First-principles data

At the PBEsol level, CdSc₂S₄ thiospinel (remark: without LO-TO splitting) shows a highest zone-center phonon frequency of 372 cm⁻¹.

According to MS2, tetragonal ZnSnO₂ (space group P4mm) has a mean electron effective mass of 0.30 electron masses.

According to PBEsol, Ag3Cu3Al2 (space group R-3m) (-2.4% biaxial strain in the (0001) plane) has a volume of 13.8 Å³ per atom.

According to PET-OMat-S (machine-learned potential), hexagonal Co₆Ge₂Si (space group P6̄) has a volume of 11.5 Å³ per atom.

At the PBEsol level, rhombohedral SnSiGe₂ (space group R3m) (under biaxial strain of -3% in the (0001) plane, other dimensions fixed) shows a density of states within about 0.2 eV of the Fermi level of 0.107 states/eV per atom, an energy relative to the unstrained cell of 23.98 meV/atom and a mean in-plane stress, positive in tension of -5.273 GPa.

At the PBE level, trigonal InAl₂P₃ (space group P3m1) shows a hole mass (harmonic mean over directions) of 0.301 m_e.

According to GW (G0W0@PBE), monoclinic Sn₂GeSiO₈ (space group Pm) (under biaxial strain of +1.5% in the (001) plane, other dimensions fixed) has a calculated smallest direct gap of 2.823 eV.

According to rev-vdW-DF2, monoclinic W₂Zr₂SeTe₇ (space group Pm) has a density of states within about 0.4 eV of the Fermi level of 0.635 states/eV per atom.

According to PBE+U, monoclinic MgZnGe₂O₆ (space group C2/c) has a calculated band gap of 2.56 eV.

According to MACE-MPA-0 (machine-learned potential), orthorhombic CoAgMgSb (space group Pmn2₁) has a volume of 17.5 Å³ per atom.

At the PET-MAD-S 1.6 (machine-learned potential) level, Zn4SbB3O10 (space group Cm) (+3% uniaxial strain along [100]) shows a volume of 11.1 Å³ per atom.

According to SCAN, CaCu3Os4O12 (space group Im-3) has a density of states within about 0.4 eV of the Fermi level of 0.517 states/eV per atom, a spin polarisation near the Fermi level of 8.17 % and a largest spin moment on one atom of 1.319 μB.

According to PBE, rhombohedral KO₃I has a volume of 18.8 Å³ per atom. As measured, KO3I (P1) has a volume of 17.76 Å³/atom (diffraction).

At the rev-vdW-DF2 level, BiSbTe3 (space group R3m) shows a bulk modulus of 35 GPa.

At the r2SCAN level, hP12-WB2 (space group P63/mmc) shows a density of states within about 0.4 eV of the Fermi level of 0.258 states/eV per atom.

According to revTPSS, monoclinic SrCaAl₄Si₄ (space group P2/m) (-3% equibiaxial strain in (001)) (remark: doubtful) has a density of states within about 0.2 eV of the Fermi level of 0.106 states/eV per atom.

At the PET-MAD-S 1.6 (machine-learned potential) level, α-PbO2-type tin dioxide (space group Pbcn) (-1% equibiaxial strain in (010)) shows a volume of 11.7 Å³ per atom. Measurements on unstrained SnO2 (P42/mnm) find a volume of 11.92 Å³/atom (diffraction).

According to PBEsol, copper has a volume of 11.3 Å³ per atom. Measurements on it find a volume of 11.81 Å³/atom (diffraction).

According to PBE, Ga3AlAs4 (space group Amm2) (at 2 GPa) has a lowest optical phonon at the zone centre (negative if imaginary) of 56.02 cm⁻¹.

According to PBEsol, RbKPtI6 (space group F-43m) (remark: without LO-TO splitting) has a highest zone-center phonon frequency of 185 cm⁻¹.

At the PBE level, rock salt titanium carbide (under biaxial strain of +3% in the (111) plane, other dimensions fixed) shows a lowest optical phonon at the zone centre (negative if imaginary) of 432.9 cm⁻¹.

According to PET-OMat-S (machine-learned potential), tetragonal SrNiSnH (space group P4/nmm) (-2.4% equibiaxial strain in (100)) has a volume of 19.3 Å³ per atom.

According to PBE, orthorhombic TaNbAsP (space group Imm2) (+1.5% equibiaxial strain in (010)) has a mean Fermi velocity of 3.313 10⁵ m/s.

According to PBE, tetragonal Mg₂SnSiN₄ (space group I4̄) has a volume of 12.7 Å³ per atom.